DFT results

With hybrid DFT (HSE06), we obtain for cesium gadolinium sulfide (CsGdS₄) in P4/nbm, no. 125 a V/N of 26 Å3/atom.

Calculations on hafnium telluride (Hf₅Te₄) in I4/m, no. 87 with vdW-DF-cx yield a V/N of 23 Å3/atom.

Calculations on niobium cobalt carbide (Nb₃Co₃C) in Fd3̄m, no. 227 with DFT (r2SCAN) yield a V/N of 13 Å3/atom.

Calculations on titanium vanadium oxide (Ti₂VO₄) in C2/c, no. 15 with r²SCAN+U yield a V/N of 11 Å3/atom.

With DFT (r2SCAN), we obtain for GaCu₂BS₄ in I4̄, no. 82 a V/N of 16 Å3/atom.

Calculations on MnAs₂O₆ in P3̄1m, no. 162 with r²SCAN+U yield a V/N of 10 Å3/atom.

Calculations on BaNd2Mn2O7 in I4/mmm with DFT (r2SCAN) yield a V/N of 13 Å3/atom.

With DFT (r2SCAN), we obtain for zirconium tantalum carbide (Zr₂TaC₂) in C2/c, no. 15 a V/N of 15 Å3/atom.

Calculations on barium phosphide (Ba₃P₁₄) in P2₁/c, no. 14 with r²SCAN+rVV10 yield a V/N of 25 Å3/atom. Experiment gives it a volume of 24.94 Å³/atom (diffraction).

With DFT (r2SCAN), we obtain for titanium zinc carbide (Ti₃Zn₃C) in Fd3̄m, no. 227 a V/N of 14 Å3/atom.

Calculations on the Y-Ni-Ga compound Y₃Ni₆Ga₂ in Im3̄m, no. 229 with DFT (r2SCAN) yield a V/N of 16 Å3/atom.

Calculations on BaSF in C2/m, no. 12 with DFT (r2SCAN) yield a V/N of 23 Å3/atom. Experiment gives it a volume of 22.68 Å³/atom (293 K, diffraction).

With DFT (r2SCAN), we obtain for AlNb3O9 in C2/c a V/N of 15 Å3/atom.

With DFT (r2SCAN), we obtain for BaGdCuO₅B in P4bm, no. 100 a V/N of 12 Å3/atom.

Calculations on praseodymium cobalt osmium silicide (Pr₂Co₃OsSi₄) in P4̄m2, no. 115 with DFT (r2SCAN) yield a V/N of 16 Å3/atom.

Calculations on CsCl-type RhY with DFT (r2SCAN) yield a V/N of 20 Å3/atom. In experiments on RhY (Pm-3m), the volume is 19.77 Å³/atom (diffraction).